Simulation summary

r²SCAN gives a (010) film of Ca2Pt2Cd (about 9 Å thick, with Au for the outermost Pt) (remark: doubtful) a density of states N(E) averaged over approximately EF ± 0.2 eV of 0.449 states/eV per atom. HSE03 predicts that the (010) surface of Hg2Zn3Se4Te (space group R3m) (8.4 Å film) has a theoretical bandgap of 1.65 eV. TM predicts that an arsenic-on-antimony substitution (site 1 of 3) in SbTe (space group P-3m1, #164) (site fraction 1/24) (remark: doubtful: it includes the strain energy of another functional's geometry) has an energy of substitution of 0.38 eV. r²SCAN predicts that the (001) SnIn8 surface (space group I4/mmm, #139) (7.5 Å thick layer) (remark: doubtful) has a density of states N(E) averaged over approximately EF ± 0.2 eV of 0.398 states/eV per atom. GGA-PBEsol gives an arsenic-on-bismuth substitution in BiAu3Mg2 (space group P4/mmm, #123) (site fraction 1/4) an energy of substitution of 0.54 eV. GGA-PBEsol gives BaNi3Ga2 (space group P-1) a formation energy per atom of -0.32 eV per atom. r²SCAN gives a sheet of Mo4WS4Se6 (space group Cm, #8) (1 ML) (remark: doubtful) a CBM depth below vacuum of 4.18 eV. r²SCAN predicts that Se substituting for As (site 3 of 6) in GaBAs2 (space group P3m1) (1 in 24) has a lattice constant a of 3.718 Å, a unit-cell edge length c of 18.28 Å, an average distance from the dopant site to its 4 nearest neighbors of 2.329 Å and a per-atom volume change ΔV/V0 of 0.678 %. r²SCAN predicts that the (100) VO2 surface (space group I4/m, #87) (15.0 Å thick layer) has a work function φ of 5.98 eV. Experiment gives VO2 (P21/c) a work function of 4.81 eV. HSE gives Al6CuAgNi2 (space group P3m1, #156) a theoretical bandgap of 0.00 eV. r²SCAN-L gives D019 MoCo3 (space group P63/mmc) a density of states N(E) averaged over approximately EF ± 0.4 eV of 0.830 states/eV per atom, an electron spin polarization in an energy window around EF of 1.62 % and a largest atomic spin magnetic moment of 0.441 μB. GGA-PBEsol gives Ge substituting for Co in Co3N (space group P6322) (1 in 18) an energy of substitution of 0.75 eV. MACE-MPA-0 (machine-learned potential) predicts that Cu2Ru3O8 (space group C2/m) (remark: doubtful: it relaxed to a cell whose proportions differ from the given one's by over 8%) has a G_Hill of 30.95 GPa, a modulus of elasticity (Hill average) of 84.72 GPa, a VRH Poisson's ratio of 0.369, a polycrystalline longitudinal sound velocity of 4.861 km s⁻¹, a vt (polycrystal) of 2.216 km s⁻¹ and an elastic-constant Debye temperature TD of 331.3 K. r²SCAN gives a mercury-on-indium substitution (site 1 of 3) in GaIn3Sc2N6 (space group P3m1, #156) (site fraction 1/9) a theoretical largest spacing between adjacent energy levels near the Fermi level of 1.327 eV and a theoretical gap between the highest occupied and lowest unoccupied levels of 0.000 eV. GGA-PBEsol gives the (311) Ir surface (6.9 Å thick layer) a surface energy of 3.32 J m⁻². vdW-DF2 gives the (010) Tl5Cl3Br2 surface (space group C2/m, #12) (6.6 Å thick layer) a CBM depth below vacuum of 3.30 eV. r²SCAN gives a neutral Sr vacancy in CsSrN9 (space group C2/c) (44-atom cell) an average outward displacement of the defect's nearest neighbors of 0.394 Å and a largest atomic shift in the host crystal of 0.791 Å. r²SCAN+rVV10 predicts that a neutral boron-on-nickel antisite in NiB (space group C2/c, #15) (supercell size: 32 atoms) has a density of states N(E) averaged over approximately EF ± 0.4 eV of 0.336 states/eV per atom. r²SCAN+D3(BJ) predicts that a neutral bromine vacancy in TaCl3Br (space group Immm, #71) (supercell size: 30 atoms, reference: pure elements) has an E_form of 3.97 eV. HSE predicts that the (100) surface of NbSiC2 (space group Pmn21) (4.8 Å film) has a density of states N(E) averaged over approximately EF ± 0.2 eV of 0.125 states/eV per atom. r²SCAN gives neutral interstitial gallium in Al2Ga5InSb8 (space group P1, #1) (supercell size: 32 atoms, reference: pure elements) an E_form of 1.73 eV. rev-vdW-DF2 gives a sheet of ε-InSe (space group P-6m2, #187) (number of layers: 3) a CBM depth below vacuum of 5.02 eV. In the lab, InSe (layered, R3m) shows an electron affinity of 4.45 eV (few layers). HSE predicts that the (11-20) surface of KHBr2 (space group P63/mmc) (12.8 Å film) has a theoretical Eg^dir of 5.496 eV. r²SCAN+rVV10 predicts that a cadmium-on-gallium substitution in AlGaNiO4 (space group Imma, #74) (site fraction 1/4) (remark: not the ground state) has a M_tot per cell of 7 μB and a largest atomic spin magnetic moment of 1.587 μB. optB86b-vdW gives Pd5Zn (space group C2/m) a density of states N(E) averaged over approximately EF ± 0.4 eV of 1.161 states/eV per atom. HSE gives Zr substituting for Pt in L12 Pt3Ag (space group Pm-3m) (1 in 24) (remark: doubtful) an energy of substitution of -3.92 eV. GGA-PBEsol gives In2GeTe6 (space group C2/c, #15) a min. optical phonon freq. at Γ (imag. as negative) of 11.37 cm-1. HSE gives a neutral zinc vacancy (site 2 of 3) in Zn6CdPbSe8 (space group P-42m, #111) (supercell size: 32 atoms, reference: pure elements) (remark: doubtful: it includes the strain energy of another functional's geometry) an E_form of 2.20 eV. BLYP predicts that the (010) SnCdGe2O6 surface (space group C2/c, #15) (10.0 Å thick layer) has a valence band maximum below the vacuum level of 5.25 eV. r²SCAN gives the (110) surface of Pt5Au (space group P4/mmm) (5.9 Å film) (remark: doubtful) a density of states N(E) averaged over approximately EF ± 0.2 eV of 1.454 states/eV per atom. MACE-MPA-0 (machine-learned potential) gives Al4GaInP2As4 (space group C2/m, #12) a V/N of 18.6 A^3/atom. HISS predicts that a neutral zirconium-on-platinum antisite in Pt3Ti2Zr3 (space group P63/mcm, #193) (supercell size: 32 atoms) has a density of states N(E) averaged over approximately EF ± 0.4 eV of 0.576 states/eV per atom.